PBEsol run on CeIr3B (Pm-3m), -2.4% biaxial strain in the (001) plane finished: magnetic moment per atom = 0.0 μB per atom
r2SCAN run on CrGaBr2F (P4/mmm), alternating spin-up and spin-down (001) planes finished: magnetic moment per atom = 0.0 μB per atom
PBEsol run on Hf2FeAl (P4/mmm) finished: magnetic moment per atom = 0.2 μB per atom
PBEsol run on Fe3Se4 (C2/m) finished: magnetic moment per atom = 0.4 μB per atom; vs measured: saturation moment per atom 0.1671 μB (powder, experimental value quoted from Tewari 2020)
MS-PBEl run on Co3CuAl4 (Pmmm), in the unit cell of Rh3CuAl4 finished: magnetic moment per atom = 0.3 μB per atom
HSE06 run on TaWCo3Cu (R3m) finished: magnetic moment per atom = 1.3 μB per atom
HSE06 run on NpSi2 (C2/c) finished: magnetic moment per atom = 0.0 μB per atom
HSE06 run on PdFeO2 (R-3m) (remark: doubtful: the result may owe much to the strain of another method's geometry) finished: magnetic moment per atom = 0.2 μB per atom